DFT (PBE) run on rhombohedral CdScInO4 [R3m, No. 160], neutral In vacancy defect, supercell of 28 atoms finished: average outward relaxation of the first-neighbor shell around the defect = 0.284 Å, displacement d_max of the most displaced host atom = 0.354 Å
DFT (PBEsol) run on rhombohedral ZnAl3C3 [R3m, No. 160], neutral Zn vacancy defect, supercell of 28 atoms finished: DOS near EF (about ±0.4 eV) = 0.472 states/eV per atom
r²SCAN+rVV10 run on PtNiGe2 [Pmn21], (100) surface, 5.4 Å film finished: theoretical energy band gap = 0.00 eV
HSE06@PBE run on orthorhombic Ga3As2Sb(010) surface [Imm2, No. 44], film 18.5 angstroms in thickness finished: theoretical Eg (direct) = 1.071 eV
DFT (PBEsol) run on alpha-GeTe [R3m] finished: average volume per atom = 26.0 Å³/atom; vs observed: GeTe (Fm-3m): volume = 27.16 Å³/atom (diffraction)
DFT-LDA run on orthorhombic Mg2Ga3AlO8 [Imm2, No. 44] finished: a-axis lattice constant = 5.735 Å, b-axis length = 5.825 Å, c-axis lattice parameter = 8.130 Å
HSE06 hybrid DFT run on Cd4Se3Te [Pmm2] finished: theoretical energy band gap = 1.38 eV
DFT (PBEsol) run on monoclinic Cd5S3SeTe [Cm, No. 8], neutral Se on the S site (site 2 of 3), supercell of 30 atoms finished: average outward relaxation of the first-neighbor shell around the defect = 0.084 Å, displacement d_max of the most displaced host atom = 0.086 Å